{"compound": "hexagonal B1 O3 Tm1(101̄2) slab", "space_group": "P6̄2c, hexagonal", "method": "DFT (r2SCAN)", "surface energy γ [J/m2]": 1.33}
{"compound": "ScBeZn", "space_group": "P-6m2", "method": "DFT (r2SCAN)", "theoretical density [g/cm3]": 4.29, "energy relative to competing phases [meV atom⁻¹]": 95, "cohesive energy of the solid [eV per atom]": 3.33, "density of states at the Fermi level [per eV per atom]": 0.48}
{"compound": "cubic B1 Sc3 Sn1", "space_group": "Pm3̄m, cubic", "method": "DFT-PBEsol", "cell volume per atom [Å^3/atom]": 19.5, "experiment": "volume 19.10 Å³/atom (diffraction)"}
{"compound": "trigonal Bi4 Mn1 S7", "space_group": "P3̄m1, trigonal", "method": "hybrid DFT (HSE06)", "calculated band gap [eV]": 1.39}
{"compound": "orthorhombic Ge1 O4 Si1", "space_group": "C222₁, orthorhombic", "system": "temperature: 300", "method": "DFT (r2SCAN)", "LTC in the direction of easiest heat flow at room temperature from the phonon Boltzmann equation at the r2SCAN level [W/mK]": 7.00, "average LTC at room temperature excluding isotope scattering, from r2SCAN Boltzmann transport calculations [W/mK]": 5.10, "Γ_4ph/Γ_total of heat-carrying phonons at room temperature (r2SCAN, BTE) [%]": 46.0, "phonon MFP at 50% of cumulative κ_L at room temperature from the Boltzmann transport equation with r2SCAN [nm]": 9.8, "lattice contribution to the thermal conductivity along a at room temperature (Boltzmann transport, r2SCAN functional) [W/mK]": 3.88, "κ_L along b at room temperature (r2SCAN, phonon BTE) [W/mK]": 4.35}
{"compound": "monoclinic K1 Nb1 Se2", "space_group": "P2₁/m, monoclinic", "method": "r2SCAN+rVV10", "cell volume per atom [Å^3/atom]": 23.0, "experiment": "K1 Nb1 Se2 (P63/mmc): volume 22.34 Å³/atom (diffraction)"}
{"compound": "monoclinic Al1 Cu1 Ge1 N4 Si1", "space_group": "Pc, monoclinic", "method": "hybrid DFT (HSE06)", "calculated direct band gap [eV]": 3.23}
{"compound": "cubic Al3 Zn1", "space_group": "Pm3̄m, cubic", "system": "spin-orbit: if heavy", "method": "r2SCAN with the coupling to phonons", "r2SCAN electronic specific heat coefficient γ, including any spin-orbit correction [mJ/(mol K²)]": 4.93}
{"compound": "cubic Ca1 Hg2 Sc1", "space_group": "Fm3̄m, cubic", "method": "DFT (r2SCAN)", "total magnetic moment per atom [μB/atom]": 0.00}
{"compound": "Ga4SnO8", "space_group": "C2/m", "method": "perturbation theory (r2SCAN)", "ε_∞ used in AMSET": 3.6}
{"compound": "rhombohedral Mg2 Mn3 Mo5 N10", "space_group": "R3m, rhombohedral", "system": "temperature: 300", "method": "DFT (r2SCAN)", "Γ_4ph/Γ_total of heat-carrying phonons at room temperature (r2SCAN, BTE) [%]": 18.3, "phonon MFP at 50% of cumulative κ_L at room temperature from the Boltzmann transport equation with r2SCAN [nm]": 27.4, "increase in κ_L from natural abundance to isotopically pure at room temperature in r2SCAN [%]": 14.1}
{"compound": "orthorhombic Ni1 P2", "space_group": "Pnnm, orthorhombic", "method": "phonons alone in r2SCAN, at 300 K", "mean free path of conduction electrons at room temperature with the r2SCAN meta-GGA [nm]": 27.2}
{"compound": "orthorhombic As3 B4 P1", "space_group": "Pmn2₁, orthorhombic", "method": "DFT (r2SCAN)", "total magnetic moment per atom [μB/atom]": 0.00}
{"compound": "trigonal Ge2 In1 O6", "space_group": "P3̄1m, trigonal", "method": "r2SCAN+rVV10", "total magnetic moment per atom [μB/atom]": 0.00}
{"compound": "trigonal As1 Mg3 P1", "space_group": "P3m1, trigonal", "method": "r2SCAN+rVV10", "bulk modulus [GPa]": 63}
{"compound": "tetragonal Cu1 K3 O3", "space_group": "P4₂/mnm, tetragonal", "method": "r2SCAN+U", "ΔH_f [eV per atom]": -1.21}